FeRu in Pm-3m was studied in DFT (PBEsol), where its net magnetic moment equals 1.42 μB per atom. Within DFT (PBEsol), FePd3 in P4/mmm (remark: not the ground state) is found to have a net magnetic moment of 0.00 μB per atom. In experiments on FePd3 (Pm-3m), the saturation moment per atom is 1.09 μB (experimental moment per formula unit). Within rev-vdW-DF2, FeTe2 in P-3m1 (remark: not the ground state) is found to have a net magnetic moment of 0.35 μB per atom. Within DFT (PBEsol), CoNiO2 in R-3m (+2.4% biaxial strain in the (11-20) plane) is found to have a net magnetic moment of 0.25 μB per atom.